Calculated properties

DFT-PBEsol gives Y₃Ru₂Ni in P4/mmm, tetragonal (biaxial ε_∥ = +1%, (110) plane) (remark: without LO-TO splitting) a highest Γ-point phonon frequency of 219 cm^-1.
DFT-r2SCAN predicts that Sr₂CaPd₃Si₆ in C2/m, monoclinic (with the lattice vectors of Sr₂CaNi₃Si₆) (remark: without LO-TO splitting) has a highest Γ-point phonon frequency of 406 cm^-1.
Experiment gives SiO2 (P42/mnm) a highest zone-centre phonon of 966.2 cm⁻¹ (Raman). DFT-HSE06 predicts that beta-cristobalite SiO2 in I-42d (remark: without LO-TO splitting) has a highest Γ-point phonon frequency of 1154 cm^-1.
MACE-MPA-0+D3(BJ) (machine-learned potential) gives KZn4P2As in P4/mmm (on the lattice of RbZn4P2As) (remark: without LO-TO splitting) a highest Γ-point phonon frequency of 299 cm^-1.
DFT-r2SCAN predicts that Co2NiAl in P4/mmm (-3% uniaxial strain along [110], other dimensions held) (remark: without LO-TO splitting) has a highest Γ-point phonon frequency of 397 cm^-1.
DFT-HSE06 predicts that RbAgH₂I₄ in I222, orthorhombic (remark: without LO-TO splitting) has a highest Γ-point phonon frequency of 650 cm^-1.
DFT-PBEsol gives CsKSe₆At₂ in R3, rhombohedral (remark: without LO-TO splitting) a highest Γ-point phonon frequency of 256 cm^-1.
PET-MAD-S 1.6 (machine-learned potential) predicts that IrCuAl₄ in P4/mcc, tetragonal (remark: without LO-TO splitting) has a highest Γ-point phonon frequency of 390 cm^-1.
DFT-HSE06 predicts that La₄N₃ in Pm3̄m, cubic (remark: without LO-TO splitting) has a highest Γ-point phonon frequency of 300 cm^-1.
DFT-HSE06 gives MgCd₂HgTe₄ in Pm, monoclinic (P = 6 GPa) (remark: without LO-TO splitting) a highest Γ-point phonon frequency of 299 cm^-1.
SevenNet-l3i5+D3(BJ) (machine-learned potential) predicts that MgSnN₂ in Cm, monoclinic (remark: without LO-TO splitting) has a highest Γ-point phonon frequency of 650 cm^-1.
r²SCAN+rVV10 gives In₂GeCl₂Br₂ in Immm, orthorhombic (remark: without LO-TO splitting) a highest Γ-point phonon frequency of 213 cm^-1.